DFT results

We ran PET-OMAD-S (machine-learned potential) on Ti2GeSi3 [P2/c] (+1% biaxial strain in the (001) plane) and found that its strain energy Es is 2.384 meV atom⁻¹ and its half-trace of the in-plane stress tensor (compression negative) is 2.634 GPa.

We ran MACE-MPA-0 (machine-learned potential) on tetragonal silver niobate and found that its cell volume per atom is 12.7 Å3/atom. As measured, AgNbO3 (Pbcm) has a volume of 12.15 Å³/atom (292 K, diffraction).

We ran LDA on Sr2TaSnO6 [P4/mmm] and found that its near-Fermi-level density of states (DOS, window half-width ≈ 0.2 eV) is 0.390 states/eV per atom.

When WMoS4 [P-3m1] (-3% biaxial strain in the (0001) plane) is calculated with PBE+D3(BJ), the strain energy Es is 31.04 meV atom⁻¹ and the half-trace of the in-plane stress tensor (compression negative) is -9.866 GPa.

When ordered W0.25Mo0.75 [R-3m, No. 166] (+1.2% uniaxial strain along [1-100]) is calculated with PBE, the mean strain normal to the load axis is -0.366 %.

When ordered Mg0.5Zn0.5O [R-3m, No. 166] (+2% biaxial strain in the (0001) plane, other dimensions held) is calculated with PBE, the strain energy Es is 8.709 meV atom⁻¹ and the half-trace of the in-plane stress tensor (compression negative) is 7.115 GPa.

We ran PET-OMat-S (machine-learned potential) on Ru2RhNi [P3m1, No. 156] and found that its bulk modulus is 250 GPa.

When NiCuIn3 [P3m1] (-1% uniaxial strain along [1-100]) is calculated with PET-OMat-S (machine-learned potential), the strain energy Es is 0.433 meV atom⁻¹ and the σ (uniaxial, tension positive) is -0.757 GPa.

We ran MACE-MPA-0 (machine-learned potential) on L12 NbRu3 (at 10 GPa) (remark: without LO-TO splitting) and found that its top zone-centre optical mode is 187 cm-1.

We ran mBJ on Sr3MgPtO6 [R-3c] and found that its calculated direct band gap is 3.737 eV.

We ran LDA on MnFeNi6 [P4/mmm, No. 123] (-3.6% biaxial strain in the (001) plane) and found that its magnetic moment is 1.11 μB/atom.

We ran LDA on La2Sc2InN5 [C2/m, No. 12] and found that its ΔHf is -1.45 eV atom⁻¹.

We ran revPBE on SiC [P-6m2] (remark: doubtful: it includes the strain energy of another functional's geometry) and found that its E − EZB is 1300 meV atom⁻¹.

We ran PBE on BaPbZr2O6 [Cm, No. 8] and found that its cell volume per atom is 15.1 Å3/atom.

When LiTi8O13 [R-3, No. 148] (at 8 GPa) is calculated with GFN1-xTB (tight binding), the calculated band-gap energy is 0.00 eV.

We ran PBEsol on Mg8S7Se [P3m1] (+1% uniaxial strain along [0001], other dimensions held) and found that its mean distance to the closest neighbouring atom is 2.463 Å, its d_min(S–first shell) is 2.453 Å and its distance from S to its farthest first-shell neighbor is 2.462 Å.